Simulation summary

In experiments on NbS2 (P-3m1), a = 3.42, c = 5.938 Å (film, 293 K, synchrotron powder XRD). In experiments on NbS2 (R3m), the density is 4.54 g/cm³. PBE+D3(BJ) gives 1T-NbS$_2$ a lattice constant a of 3.321 Å, a lattice constant c of 5.734 Å, a density of 4.761 g/cm³, a mean distance to the nearest neighbour of 2.469 Å and a mean spacing of the layers of 5.734 Å. PBE+D3(BJ) predicts that the (11$\bar{2}$0) InGaPSb surface (P3m1, No. 156) (d$_{slab}$ = 8.5 Å) has an electron affinity of 3.7 eV. vdW-DF-C09 gives BaZrTe$_6$ (Amm2, No. 38) (remark: doubtful: it includes the strain energy of another functional's geometry) a formation energy of -0.7 eV/atom. PBE gives a neutral titanium self-interstitial in NZP-type CaTi$_4$P$_6$O$_{24}$ (supercell size: 35 atoms, reference: pure elements) (remark: doubtful: it includes the strain energy of another functional's geometry) a formation energy of -0.2 eV. r2SCAN gives CaLaAlO$_4$ (I4mm, No. 107) a formation energy of -3.5 eV/atom. PBEsol predicts that the (100) TiGeSi surface (Fdd2, No. 43) (d$_{slab}$ = 7.3 Å) has a mean distance to the nearest neighbour of 2.513 Å, a distance between the film's outermost nuclei of 6.263 Å and a shortest distance between two atoms of 2.487 Å. PBE gives a neutral nitrogen interstitial defect in ordered Hf$_{0.5}$Ti$_{0.5}$C (R$\bar{3}$m, No. 166) (28-atom supercell) a density of states within about 0.4 eV of the Fermi level of 0.206 states/eV per atom. Experiment gives NaI (Fm-3m) a band gap of 5.96 eV (from Wannier series limit, n=1 and 2 lines, optical exciton series). mBJ gives NaI (Fm$\bar{3}$m, No. 225) a calculated widest gap near the Fermi level of 5.579 eV and a calculated gap between filled and empty levels of 5.579 eV.